formula & symmetry & method & remark & volume [Å³ per atom] & observed \\
\hline
sodium (Na) & Im-3m & SCAN & - & 37.5 & volume 37.98 Å³/atom (78 K, diffraction) \\
Ti2GeO6 & C2 & rigid-ion Morse (force field) & doubtful & 18.5 & - \\
RbAuC2N2 & R-3 & revPBE & - & 29.3 & RbAuC2N2 (C2/c): volume 22.07 Å³/atom (diffraction) \\
MoGeSi & I4mm & MACE-MPA-0 (machine-learned potential) & - & 14.5 & - \\
CoAuIn2Al2 & R-3m & r²SCAN & - & 19.3 & - \\
In2Ga2SSe3 & Cm & PET-OMAD-S+D3(BJ) (machine-learned potential) & - & 24.3 & - \\
Zn2SnSiN4 & Pc & PET-OMAD-S+D3(BJ) (machine-learned potential) & - & 11.5 & - \\
MgZn2O3 & P3m1 & GGA-PBE & - & 12.3 & - \\
Ru2NiCu & R-3m & GGA-PBEsol & - & 12.3 & - \\
TlIn & Imma & MACE-MPA-0 (machine-learned potential) & - & 29.4 & - \\
ordered Al0.5In0.5P & P-4m2 & WC & - & 22.8 & - \\
CdZn3S3Te & Cm & PET-OMat-S (machine-learned potential) & - & 23.9 & - \\
In2Ga4P3As3 & P1 & PET-OMat-S (machine-learned potential) & - & 24.1 & - \\
pyrite-type osmium disulfide & Pa-3 & MACE-MPA-0 (machine-learned potential) & - & 15.1 & volume 14.79 Å³/atom (diffraction) \\
Hf2ZrScSi2Ge2 & Pm & SevenNet-l3i5 (machine-learned potential) & - & 18.2 & - \\
TiB & Pnma & GGA-PBEsol & - & 10.4 & volume 10.67 Å³/atom (diffraction) \\
CoPt2Ni & Pmmm & GGA-PBEsol & - & 12.9 & - \\
B4PN3 & Pm-3m & GGA-PBE & - & 7.0 & - \\
Ni2Cu5 & C2/m & MACE-MPA-0 (machine-learned potential) & - & 11.7 & - \\
CdZnO2 & R3m & SevenNet-0 (machine-learned potential) & - & 14.6 & - \\
tantalum phosphide (TaP) & I4_1md & PET-MAD-S 1.6+D3(BJ) (machine-learned potential) & - & 15.4 & - \\
L12 TiNi3 & Pm-3m & GGA-PBEsol & - & 11.2 & TiNi3 (P63/mmc): volume 11.67 Å³/atom (diffraction) \\
Eu3Zn6AsP5 & P31m & GGA-PBEsol & - & 19.1 & - \\
B3 aluminum phosphide & - & PET-OMat-S (machine-learned potential) & - & 20.9 & - \\